Q: What does DFT (r2SCAN) give for the (10-11) facet of N3Ta2V (space group P-62m) (4.8 Å thick layer)?
A: The electron affinity is 3.9 eV.

Q: What does PBE0@PBE give for the (010) surface of In3AlGaAs5 (space group Cm) (6.3 Å film)?
A: The electron affinity is 4.2 eV.

Q: What does DFT (PBEsol) give for the (100) facet of alpha-O3W (space group P4/ncc) (10.5 Å thick layer)?
A: The electron affinity is 7.1 eV.
Experiment gives O3W (P21/c) an electron affinity of 6.4 eV.

Task: estimate the DFT (PBE) result for a (100) film of SrCaTi2O6 (about 8 Å thick, with S for the outermost O).
Answer: electron affinity 5.6 eV

Task: estimate the PBE0@PBE result for the (010) surface of Pb5S4Se (space group C2/m) (4.3 Å film).
Answer: electron affinity 2.6 eV

Q: What does DFT (PBE) give for a sheet of Sb2Se3?
A: The electron affinity is 4.5 eV.

Task: estimate the HSE06@PBE result for the (10-10) surface of wurtzite GaAs (space group P63mc) (6.9 Å film).
Answer: electron affinity 3.6 eV
Experimentally, GaAs (F-43m) has an electron affinity of 4.07 eV (300 K).

Task: estimate the HSE06@PBE result for a two-dimensional crystal of ordered GaSe0.75S0.25 (space group Cm) (2-layer) (remark: doubtful).
Answer: electron affinity 3.4 eV

Q: What does hybrid DFT (HSE06) give for the (110) facet of AlCuTe2 (space group I-42d) (10.8 Å thick layer)?
A: The electron affinity is 4.0 eV.

Q: What does DFT (PBEsol) give for the (110) facet of NaCl-type SrTe (4.7 Å thick layer)?
A: The electron affinity is 2.3 eV.
Experimentally, SrTe (Fm-3m) has an electron affinity of 2.4 eV (temperature dependence of conductivity and thermionic emission).

Q: What does DFT-LDA give for the (100) facet of R-Nb2O5 (19.3 Å thick layer)?
A: The electron affinity is 4.9 eV.
Experimentally, Nb2O5 (phase not stated) has an electron affinity of 4.25 eV (from conduction band minimum versus vacuum).

Q: What does DFT (PBE) give for the (100) facet of LaO8V2Y (space group I-4m2) (3.6 Å thick layer)?
A: The electron affinity is 3.5 eV.